Compound  Space group  System  Functional  Calculated smallest direct gap [eV]  lab value
(110)-oriented γ-lithium metaborate surface  -  4.5 Å thick film  HSE06@PBE  6.997  bulk LiBO2 (P21/c): optical gap = 7.56 eV (vacuum-UV transmission cutoff)
(100)-oriented Si2CN4 surface  Aea2, no. 41  8.3 Å thick film  HSE06@PBE  5.127  -
MgZnO2  P3m1  (11-20) surface, 4.9 Å film  WC  2.282  MgZnO2 (alloy, P63mc): band gap = 4.5 eV (film)
(100)-oriented Zn5SeTe4 surface  I-4, no. 82  4.7 Å thick film  HSE06@PBE  2.789  -